{"formula": "AuAsTe(1 0 0) slab", "sg": "C2/m", "case": "11.5 Å slab", "xc": "r2SCAN", "surface energy [J/m2]": 0.4}
{"formula": "Li3CeBi2", "sg": "P-3m1", "case": "(10-10) surface, 12.1 Å film", "xc": "PBEsol", "surface energy [J/m2]": 0.9}
{"formula": "La2NiCuGe2", "sg": "P-6m2", "case": "Zr substituting for La, 1 in 8", "xc": "r2SCAN+SOC", "density of states within about 0.4 eV of the Fermi level [states/eV per atom]": 0.613}
{"formula": "Y8GeP3Te4", "sg": "R-3m", "case": "neutral Te self-interstitial, calculated in a cell of 32 atoms", "xc": "r2SCAN", "largest shift of a host atom [Å]": 2.674}
{"formula": "CdHg2STe2", "sg": "Cm", "case": "Zn dopant on a Cd site, 1 of 6 replaced", "xc": "TM", "remark": "doubtful: it includes the strain energy of another functional's geometry", "substitution energy [eV]": -0.1}
{"formula": "Mg2Al2Se3Te2", "sg": "P-3m1", "xc": "GAM", "calculated band gap [eV]": 1.8}
{"formula": "MoVS3Te", "sg": "P-6m2", "xc": "r2SCAN+D3(BJ)", "density of states within about 0.4 eV of the Fermi level [states/eV per atom]": 0.325, "spin polarisation near the Fermi level [%]": -26.34, "largest spin moment on one atom [μB]": 0.969}
{"formula": "CaIr2Sn2 intermetallic", "sg": "P4/nmm", "case": "(1 1 0) slab, 8.7 Å slab", "xc": "SCAN+rVV10", "density of states within about 0.2 eV of the Fermi level [states/eV per atom]": 0.540}
{"formula": "UAu2Al2 intermetallic", "sg": "Cmme", "xc": "HSE06", "remark": "not the ground state; doubtful: it includes the strain energy of another functional's geometry", "formation energy [eV/atom]": -0.6}
{"formula": "K2NaLiAg4I8", "sg": "P222", "xc": "HLE16", "mean electron effective mass [m_e]": 0.70}
{"formula": "Ga4PAs2Sb", "sg": "Amm2", "case": "neutral As-on-P antisite defect, calculated in a cell of 32 atoms", "xc": "HSE06", "calculated widest gap near the Fermi level [eV]": 0.567, "calculated gap between filled and empty levels [eV]": 0.567}
{"formula": "BaCuSn intermetallic", "sg": "P4/nmm", "case": "Sr dopant on a Ba site, 1 of 8 replaced", "xc": "r2SCAN", "lattice constant a [Å]": 4.736, "lattice constant c [Å]": 7.646, "mean distance from the doped site to its 10 nearest neighbours [Å]": 3.444, "change in volume per atom [%]": -1.127}
{"formula": "MgSnP", "sg": "R-3m", "case": "(10-11) surface, 7.6 Å film", "xc": "rVV10", "density of states within about 0.2 eV of the Fermi level [states/eV per atom]": 0.466}
{"formula": "HfTi4C2N3", "sg": "I4mm", "case": "Nb substituting for Hf, 1 in 5", "xc": "PBEsol", "substitution energy [eV]": 1.1}
{"formula": "PbSbO2I", "sg": "Cmcm", "case": "(100) surface, 11.5 Å film", "xc": "HISS", "ionization energy [eV]": 7.1}
{"formula": "ordered Hf2.5Ti0.5Rh2", "sg": "P4/mmm", "xc": "PET-OMat-S (machine-learned potential)", "elastic constant C44 [GPa]": 55.46, "Poisson's ratio (Hill average)": 0.409, "longitudinal speed of sound in a polycrystal [km/s]": 3.933, "transverse speed of sound in a polycrystal [km/s]": 1.543, "elastic Debye temperature [K]": 199.2}
{"formula": "zirconium iridium phosphide Zr2IrP", "sg": "P2_1/m", "case": "(0 0 1) slab, 21.2 Å slab", "xc": "PBEsol", "work function [eV]": 2.5}
{"formula": "MgZn3S2Te2", "sg": "Pm", "case": "neutral Te vacancy (next to 1 Mg and 3 Zn), 32-atom supercell, referenced to the pure elements", "xc": "r2SCAN", "formation energy [eV]": 2.7}
{"formula": "Fe4PtNi intermetallic", "sg": "Pmmm", "case": "(1 1 0) slab, 8.3 Å slab", "xc": "r2SCAN", "work function [eV]": 4.8}
{"formula": "Zr2MoCu", "sg": "Fm-3m", "xc": "WC", "density of states within about 0.4 eV of the Fermi level [states/eV per atom]": 0.732}
{"formula": "MoTe2", "sg": "P-6m2", "case": "sheet, 2 layers", "lab value": "MoTe2 (P63/mmc): optical gap 1.19 eV (film, 1 layer, 2 K, photoluminescence)", "xc": "HSE06", "calculated band gap [eV]": 1.4}
{"formula": "half-Heusler HfRhAs", "xc": "r2SCAN", "lattice constant a [Å]": 6.044}
{"formula": "NbV2C2", "sg": "R-3m", "case": "(11-20) surface, 7.5 Å film", "xc": "HSE03", "net magnetic moment [μB/atom]": 0.2}
{"formula": "magnesium cadmium mercury telluride MgCd3Hg2Te6", "sg": "P3m1", "xc": "r2SCAN", "lattice constant a [Å]": 4.627, "lattice constant c [Å]": 22.73}